First-principles data

Calculations on TaNi3 (space group Pmmn) with EAM (force field) yield a volume of 12 Å³/atom. Experiment gives it a volume of 12.34 Å³/atom (diffraction). Calculations on cotunnite-type calcium hydride (under biaxial strain of -0.8% in the (010) plane) with PET-OMat-S (machine-learned potential) yield a volume of 12 Å³/atom. Experimentally, unstrained CaH2 (Pnma) has a volume of 12.25 Å³/atom (150 K, diffraction).